{"formula": "Cs2AgAlCl6", "sg": "Fm-3m", "case": "carriers: both", "xc": "PBEsol, with HSE06's band energies", "ambipolar mobility [cm²/(V s)]": 2.32}
{"formula": "ordered Hf2.5Zr0.5C2", "sg": "C2/m", "xc": "r2SCAN", "plasma energy in r2SCAN [eV]": 2.73, "resistivity at 300 K of a square wire 8 nm wide in r2SCAN [μΩ cm]": 60.5, "phonon-limited resistivity at 77 K by Ziman's formula in r2SCAN [μΩ cm]": 11.77, "Drude lifetime of the electrons at 300 K in r2SCAN [fs]": 7.7, "rise of the phonon-limited resistivity with temperature at 300 K in r2SCAN [% per K]": 0.418, "ratio of the highest to the lowest resistivity by direction in r2SCAN": 3.70}
{"formula": "TmMoO4Cl", "sg": "C2/m", "xc": "HSE06", "remark": "4f levels left out", "calculated band gap [eV]": 3.74}
{"formula": "FeCo6", "sg": "R-3", "xc": "r²SCAN, harmonic", "lowest optical phonon at Γ (negative if imaginary) by r2SCAN [cm⁻¹]": 171, "highest phonon at Γ without the LO shift by r2SCAN [cm⁻¹]": 290, "lowest phonon among the waves that double the cell (negative if imaginary) by r2SCAN [cm⁻¹]": 95, "most imaginary phonon (negative, or 0 if there is none) by r2SCAN [cm⁻¹]": 0, "top of the phonon spectrum by r2SCAN [cm⁻¹]": 306, "mean phonon frequency by r2SCAN [cm⁻¹]": 206}
{"formula": "GaAlN2", "sg": "P3m1", "xc": "r²SCAN+rVV10", "magnetic moment [μB/atom]": 0.00}
{"formula": "CuTaO3", "sg": "R-3c", "case": "temperature: 300", "xc": "r2SCAN", "lattice thermal conductivity along c at 300 K by the Boltzmann equation in r2SCAN [W/(m K)]": 4.72}
{"formula": "Sc3SeS2", "sg": "P63/mmc", "case": "spin-orbit: if heavy", "xc": "isotropic Eliashberg theory in r²SCAN", "superconducting temperature by isotropic Eliashberg theory in r2SCAN, with any correction for spin-orbit coupling [K]": 3.8}
{"formula": "barium triselenide", "sg": "P-421m", "case": "temperature: 300", "xc": "HSE06", "lattice thermal conductivity in its best direction at 300 K by the Boltzmann equation in HSE06 [W/(m K)]": 0.91, "mean lattice thermal conductivity with one isotope of each element at 300 K by the Boltzmann equation in HSE06 [W/(m K)]": 0.88, "share of the heat-carrying phonons' scattering that is by four-phonon collisions at 300 K by the Boltzmann equation in HSE06 [%]": 8.5, "free path beyond which half of the heat is carried at 300 K by the Boltzmann equation in HSE06 [nm]": 11.5, "lattice thermal conductivity along a at 300 K by the Boltzmann equation in HSE06 [W/(m K)]": 0.91, "lattice thermal conductivity along b at 300 K by the Boltzmann equation in HSE06 [W/(m K)]": 0.91, "observed": "thermal conductivity 1.07 W/(m K) (polycrystal, 295 K, total thermal conductivity of a semiconductor)"}
{"formula": "hexagonal rhodium monoboride", "xc": "r2SCAN", "volume [Å³/atom]": 10.1}
{"formula": "Rb2CrO3", "sg": "C2/c", "xc": "r²SCAN+U", "density [g/cm³]": 4.41, "energy above competing phases [meV/atom]": 12}
{"formula": "InGeTe3", "sg": "R-3", "xc": "HSE06", "volume [Å³/atom]": 34.3}
{"formula": "AgGeON", "sg": "Pmc21", "xc": "HSE06", "lattice thermal conductivity in its best direction at 300 K by the Boltzmann equation in HSE06 [W/(m K)]": 21.00, "rise in the lattice thermal conductivity in HSE06 at 300 K with one isotope of each element [%]": 2.1}
{"formula": "γ-copper divanadate", "xc": "r²SCAN+U", "bulk modulus [GPa]": 82, "observed": "bulk modulus 67 GPa (give or take 8, at room temperature, by x-ray diffraction under pressure, on a single crystal)"}
{"formula": "TiPo", "sg": "P63/mmc", "xc": "r2SCAN", "volume [Å³/atom]": 26.2, "observed": "volume 22.66 Å³/atom (diffraction)"}
{"formula": "Pr2NiSn6", "sg": "Cmmm", "xc": "r2SCAN", "remark": "4f moments left out", "magnetic moment [μB/atom]": 0.00}
{"formula": "HfO2", "sg": "Pca21", "xc": "HSE06", "calculated band gap [eV]": 6.10, "observed": "HfO2 (phase not stated): band gap 5.8 eV (approximate value)"}
{"formula": "ordered Ge0.125Si0.875", "sg": "I-43m", "xc": "HSE06", "calculated band gap [eV]": 1.12}
{"formula": "Zr2Fe3Ge", "sg": "P63/mmc", "case": "(11-20)-oriented surface", "xc": "r2SCAN", "surface energy [J/m2]": 2.15}
{"formula": "ordered PbSe0.5S0.5", "sg": "R-3m", "xc": "Boltzmann equation in r²SCAN", "mean width of the phonons, as a share of their frequency, at 300 K by the Boltzmann equation in r2SCAN [%]": 11.45}
{"formula": "Ho3Co2Ge4", "sg": "C2/m", "xc": "r2SCAN", "density [g/cm³]": 9.06, "energy above competing phases [meV/atom]": 8, "states at Fermi level [per eV per atom]": 0.46}
{"formula": "Al4V2O9", "sg": "P-3c1", "xc": "Meep, on r²SCAN+U with the gap of HSE06", "wire-grid extinction ratio at 193 nm [dB]": 6.0, "wire-grid transmittance at 193 nm [%]": 68}
{"formula": "Rh4GaGe3", "sg": "R3", "xc": "r2SCAN", "magnetic moment [μB/atom]": 0.00}
{"formula": "SrZn2P2", "sg": "P-3m1", "xc": "ensemble Monte Carlo (on r²SCAN's valleys corrected by HSE06)", "mean velocity of electrons over their first 50 nm at 100 kV/cm [10⁷ cm/s]": 1.14, "drift velocity of electrons at 100 kV/cm [10⁷ cm/s]": 1.13}
{"formula": "FeB-type manganese monoboride", "sg": "Pnma", "xc": "r2SCAN", "volume [Å³/atom]": 8.3, "observed": "volume 8.59 Å³/atom (300 K, diffraction)"}